{"compound": "Fe7O10", "space_group": "C2/m", "method": "r2SCAN+U", "formation enthalpy [eV per atom]": -1.62}
{"compound": "RaBaFeWO6", "space_group": "P42/mmc", "method": "r2SCAN+U", "formation enthalpy [eV per atom]": -2.63}
{"compound": "YIrH6", "space_group": "R-3m", "method": "r2SCAN", "formation enthalpy [eV per atom]": -0.53}
{"compound": "CsLi2Bi", "space_group": "Pmmn", "method": "r2SCAN+rVV10", "formation enthalpy [eV per atom]": -0.62}
{"compound": "Fe2AuF3", "space_group": "Imm2", "method": "r2SCAN+U", "formation enthalpy [eV per atom]": -1.65}
{"compound": "RbTlTe2", "space_group": "I4/mcm", "method": "HSEsol", "formation enthalpy [eV per atom]": -0.62}
{"compound": "CrCl2", "space_group": "Pnnm", "expt.": "formation enthalpy -396.8 kJ/mol, or -1.371 eV/atom (298 K, EMF)", "method": "r2SCAN+U", "formation enthalpy [eV per atom]": -1.35}
{"compound": "Sr2ScP2Cl", "space_group": "P-3m1", "system": "no spin", "method": "r2SCAN", "formation enthalpy [eV per atom]": -1.78}
{"compound": "FeF2", "space_group": "Pbca", "expt.": "FeF2 (P42/mnm): formation enthalpy -711.3 kJ/mol (298 K)", "method": "PBE", "formation enthalpy [eV per atom]": -1.85}
{"compound": "USi", "space_group": "Imma", "expt.": "USi (phase not stated): formation enthalpy -19.2 kcal/mol, or -0.416 eV/atom (298 K)", "method": "r2SCAN", "formation enthalpy [eV per atom]": -0.38}
{"compound": "K2BN2", "space_group": "I4/mmm", "method": "r2SCAN", "formation enthalpy [eV per atom]": -0.40}
{"compound": "MgBe2Sb2", "space_group": "P-3m1", "method": "r2SCAN", "formation enthalpy [eV per atom]": -0.04}